Calculated properties

Formula, Symmetry, System, Method, Remark, Static dielectric constant κ, experiment
SrPtTeO6, "P312, No. 149", -1.5% equibiaxial strain in (0001), r²SCAN+D3(BJ), -, 8.4, -
ordered RbAuSe0.5S0.5, "Amm2, No. 38", -, r²SCAN+D3(BJ), -, 7.5, -
Cs2LiInCl6, Fm-3m, at 1 GPa, PBEsol, -, 10.0, -
orthorhombic-I zirconium dioxide, -, -, r2SCAN, -, 24.4, ZrO2 (phase not stated): static permittivity 25 (approximate value)
BeNa2I3Br, "Cm, No. 8", -, r2SCAN, -, 6.1, -
wurtzite boron nitride, -, +2.25% [1-100]/[11-20] shear strain, PBEsol, -, 6.8, unstrained BN (phase not stated): static permittivity 7.1
AgTl2GaF6, P-3m1, -, r2SCAN, -, 14.7, -
Rb2BiSbO4, "C2, No. 5", +1.5% [100] uniaxial strain, PBEsol, -, 11.3, -
CdS (cadmium sulphide), "P42/mnm, No. 136", -3.6% [110] uniaxial strain, r2SCAN, -, 8.6, "unstrained CdS (wurtzite, zincblende): static permittivity 8.9 (300 K)"
CsNa2As, "Fm-3m, No. 225", -, SOGGA, doubtful, 31.9, -
KLuSe2, "P-3m1, No. 164", -, PBEsol, -, 12.8, -
Zn5SSe4, R3m, "+2.4% biaxial strain in the (11-20) plane, other dimensions held", PBEsol, doubtful, 10.9, -
PbHgSSe, "P3m1, No. 156", -, PBEsol, doubtful, 31.2, -
SrMgO2, "P4/nmm, No. 129", -, AM05, -, 23.5, -
ordered In0.5Ga1.5SSe2, "Cm, No. 8", -, PBEsol, -, 8.6, -
ZnSnF6 (zinc hexafluorostannate), "Fm-3m, No. 225", -, r2SCAN, -, 5.5, -
Ca2CO4, "Pnma, No. 62", lattice fixed to that of Ca2SiO4, PBEsol, -, 18.6, -
Sr2OIBr, "Ima2, No. 46", -0.75% equibiaxial strain in (100), r2SCAN, -, 10.6, -
SrZrTeO6, "P312, No. 149", -, PBEsol, -, 12.1, -
orthorhombic magnesium silicon nitride, -, -, r²SCAN+D4, -, 8.2, static permittivity 9.5 (powder)
KYTe2, "P-3m1, No. 164", -, PBEsol, -, 13.5, -
Ca2SnTe3, "Immm, No. 71", -, PBEsol, doubtful, 39.5, -
YAgO2, P63/mmc, at 16 GPa, PBEsol, -, 9.8, -
NaScO2, P63/mmc, -, PBEsol, -, 15.9, -